Computed values

formula  space group  system  experiment  method  remark  result
Ce2Si7  Cmmm  -  -  BEEF-vdW  -  DOS near E_F (about ±0.4 eV) 1.127 states/eV per atom
(110) Cr4VW3 surface  P4/mmm  8.4 Å thin film  -  HSEsol  -  DOS near E_F (about ±0.2 eV) 0.551 states/eV per atom
cubic Laves phase Cr2Nb  -  Sn_Cr center, site fraction 1/16  -  DFT-PBEsol  -  DOS near E_F (about ±0.4 eV) 1.002 states/eV per atom
Cl6K2SbTl  R3  V_Cl^× center (site 1 of 2), vs. pure elements, 30 atoms/cell  -  mBEEF  doubtful: it includes the strain energy of another functional's geometry  energy of formation 2.9 eV
(010) InPt2SbSr surface  P21/m  9.0 Å thin film  -  DFT-HSE06  doubtful: it includes the strain energy of another functional's geometry  surface formation energy 0.8 J/m2
Hf6N5  C2/m  -  -  DFT-r2SCAN  -  minimum interatomic distance 2.217 Å
As3Co3NiS5  R3  V_As^× center, supercell size: 24 atoms  -  WC  -  DOS near E_F (about ±0.4 eV) 0.482 states/eV per atom; spin polarization near the Fermi level 7.53 %; net spin magnetisation per cell 1.946 μB; maximum spin magnetic moment on a single atom 0.778 μB
Co2NiSi5V  P3m1  -  -  DFT-r2SCAN  -  volume per atom 13 A^3/atom
S3SeTe2Y4  C2  -  -  DFT-HSE06  -  average bond length from Se to its 4 closest atoms 2.819 Å; average bond length from S to its 4 closest atoms 2.733 Å
(110) CaGa2Ni surface  Cmcm  3.7 Å thin film  -  DFT-PBEsol  -  surface formation energy 1.2 J/m2
rocksaline MgMoN2  -  Na_Mg center, site fraction 1/8  -  r²SCAN+rVV10  -  calculated largest energy gap near the Fermi level 0.596 eV; calculated electronic gap between occupied and empty levels 0.000 eV
CFe3Ti  Pm-3m  Hf_Ti center, site fraction 1/8  -  DFT-PBEsol  -  substitution energy E_sub 0.0 eV
SnTi2  Pnma  -  SnTi2 (P63/mmc): volume = 17.81 Å³/atom (diffraction)  DFT-r2SCAN  -  volume per atom 18 A^3/atom
Ru2Si  C2/m  (100) surface, 9.7 Å film  -  DFT-r2SCAN  -  DOS near E_F (about ±0.2 eV) 0.793 states/eV per atom
Cd2MgO4Zn  Cm  V_Cd^× center (site 4 of 4), vs. pure elements, 32 atoms/cell  -  PET-OMat-S (machine-learned potential)  -  energy of formation 4.7 eV
(11-20) Mg3Rh4Ti surface  R-3m  8.7 Å thin film  -  DFT-PBEsol  -  electron work function 4.3 eV
Au4Zr  I4/mmm  -  -  HSEsol  doubtful: a reported test of magnetic order or of stability may not show what is said of it  DOS near E_F (about ±0.4 eV) 0.367 states/eV per atom
Pb3SnS2Se2  C2/m  -  -  DFT-r2SCAN  -  a 7.391 Å; length of lattice vector b 4.268 Å; cell parameter along the c axis 14.16 Å; calculated density 7.266 g cm⁻³; mean nearest-neighbour (NN) spacing 3.002 Å; average bond length from S to its 6 closest atoms 2.969 Å
Sn4GeS4Se  Cm  In substituting for Sn (site 1 of 4), 1 in 12  -  rMS-RPBEl  doubtful: the moment doesn't fit the electron count, so bands are partly filled on this k-mesh  net spin magnetisation per cell 0.756 μB; maximum spin magnetic moment on a single atom 0.141 μB
Ga3In3S2Te4  Cm  nanosheet, 1 monolayer  -  rVV10  -  calculated direct gap E_g,dir 1.038 eV
MoN4Sc3  P2/c  V_Sc^× center (site 2 of 3), vs. pure elements, 32 atoms/cell  -  DFT-PBEsol  -  energy of formation 5.6 eV
Ru3Co2Ni2  Cm  (010) surface, 3.9 Å film  -  MACE-MPA-0 (machine-learned potential)  -  surface formation energy 2.5 J/m2
Mg2Pb3SSe3Te  Imm2  -  -  DFT-HSE06  doubtful: it includes the strain energy of another functional's geometry  energy of mixing ΔE_mix (reference states: Mg2Pb3Se3Te2 and Mg2Pb3Se3S2, both in space group Imm2) 9.393 meV atom⁻¹
(11-20) Cl2HRb3 surface  P-3m1  9.0 Å thin film  -  DFT-PBEsol  -  calculated direct gap E_g,dir 2.760 eV